trigonal Te, biaxial ε_∥ = -1.5%, (10-10) plane by PBE+D3(BJ) → atomic volume 31.3 Å³/atom [experiment: unstrained Te (P3121): volume = 33.99 Å³/atom (diffraction)]
Ba2PbHfO6 (space group P4/mmm) by DFT (PBE) (remark: doubtful: the gap is so narrow that the bands may be crossed or inverted) → theoretical band gap E_g 0.14 eV
AlInPSb (space group Pmm2, No. 25), +2.25% [100] uniaxial strain by GW (G₀W₀@PBE) → theoretical smallest direct gap 0.823 eV
Al2TaNbN4O2 (space group P1), -2.4% uniaxial strain along [100], other dimensions held by DFT (PBE) (remark: doubtful) → direction-averaged hole mass m_h (harmonic mean) 2.223 m_e
hexagonal La2O2S by DFT (PBE) → total (electronic + ionic) dielectric constant 17.5
Ni3Ru3TiW (space group Pmm2, No. 25) by DFT (PBEsol) (remark: doubtful: it includes the strain energy of another functional's geometry) → formation enthalpy -0.19 eV/atom
Fe4Pt (space group I4/mmm, No. 139) by DFT (r2SCAN) (remark: doubtful: it includes the strain energy of another functional's geometry) → formation enthalpy -0.13 eV/atom
CoFe7 (space group P2/m, No. 10) by MACE-MPA-0 (machine-learned potential) → lowest zone-centre optic mode frequency (negative when imaginary) 114.9 1/cm
S3SeW2, ultrathin sheet, -1.5% uniaxial strain along the shortest lattice vector by HSE06@PBE → theoretical smallest direct gap 2.424 eV
Cl4Pa (space group I4_1/amd, No. 141) by DFT (r2SCAN) → theoretical band gap E_g 0.60 eV
Al8GaInP10 (space group Cm, No. 8) by PET-MAD-S 1.6 (machine-learned potential) → B_0 78 GPa
C6Ta4TiW (space group P3m1, No. 156) by PET-OMAD-S (machine-learned potential) → lowest zone-centre optic mode frequency (negative when imaginary) 60.52 1/cm
Ba4CaO15Sn5 (space group P4/mmm, No. 123) by DFT (r2SCAN) → atomic volume 13.9 Å³/atom
Ba2O6SbTa (space group P4/mmm, No. 123) by DFT (PBE) → atomic volume 15.5 Å³/atom
AsCl3I3Sb (space group P3, No. 143) by PBE+D3(BJ) → second-order elastic constant C33 12.27 GPa, second-order elastic constant C44 3.26 GPa, ν_H 0.193
BiCs2H6Rb (space group Fm-3m, No. 225) by PET-MAD-S 1.6 (machine-learned potential) (remark: without LO-TO splitting) → highest optical phonon frequency at Γ 1223 1/cm